full-Heusler MnRh2Sb (space group Fm-3m)
functional: DFT-PBEsol
lowest optical phonon at the zone centre (negative if imaginary): 83.11 cm⁻¹

S5 Se1 Sn3 (space group #156), (0001) plane strained biaxially by +1.5%, remaining dimensions unchanged
functional: mTASK
theoretical smallest direct gap: 2.278 eV

Cd1 Pb5 S5 Se1 (space group #156), uniaxially strained by +2% along [0001], zero transverse strain
functional: DFT-PBEsol
energy relative to the unstrained cell: 2.714 meV/atom
uniaxial stress, positive in tension: 1.715 GPa

Ge4 N8 Si1 Zr1 (space group #160)
functional: DFT-PBEsol
theoretical smallest direct gap: 1.425 eV

Ir1 Ni3 Sc2 (space group #166)
functional: WC
theoretical band gap: 0.0 eV

palladium selenite (space group #11), (001) biaxial strain, ε = -0.8%
functional: DFT-HSE06
theoretical band gap: 2.8 eV
lab value: PdSeO3 (P21/m): optical gap 2.71 eV (nanostructure, 2 layers, UV-vis absorption)

Au3 Nb2 V2 (space group #156)
functional: DFT-r2SCAN
remark: not the ground state; doubtful
magnetic moment: 0.2 μB per atom

ordered Mo2CSi0.5Ge0.5 (space group #187)
functional: DFT-r2SCAN
density of states within about 0.2 eV of the Fermi level: 0.548 states/eV per atom

I4 K2 Rb1 Tl1 (space group #10)
functional: DFT-HSE06
remark: without LO-TO splitting
highest zone-center phonon: 110 cm⁻¹

Cu2 Ga2 Mg1 Y1 (space group #164)
functional: DFT-r2SCAN
density: 6.056 g/cm³
mean distance to the nearest neighbour: 2.602 Å
lattice constant a: 4.213 Å
lattice constant c: 6.775 Å
mean distance from the Cu site to its 7 nearest neighbours: 2.636 Å

Ga1 V2 (space group #139)
functional: DFT-r2SCAN
density: 6.938 g/cm³
mean distance to the nearest neighbour: 2.567 Å
lattice constant a: 3.123 Å
lattice constant c: 8.426 Å
mean distance from the Ga site to its 14 nearest neighbours: 2.806 Å

Li2 Mg1 Sn1 Te4 (space group #82), under 1 GPa
functional: DFT-HSE06
change in volume: -3.644 %

Ba1 Hf1 La1 O6 Sr1 (space group #8)
functional: DFT-PBEsol
density of states within about 0.4 eV of the Fermi level: 0.877 states/eV per atom
highest zone-centre vibration of the computed cell: 680.6 cm⁻¹

F6 Ga1 Ta1 (space group #225)
functional: DFT-r2SCAN
volume: 23 Å³ per atom

Cu1 Sn1 Ta1 (space group #194)
functional: HISS
density of states within about 0.2 eV of the Fermi level: 0.558 states/eV per atom

ordered Cd0.8Zn0.2S0.2Te0.8 (space group #160), (11-20) biaxial strain, ε = -1%
functional: DFT-PBEsol
remark: without LO-TO splitting
highest zone-center phonon: 272 cm⁻¹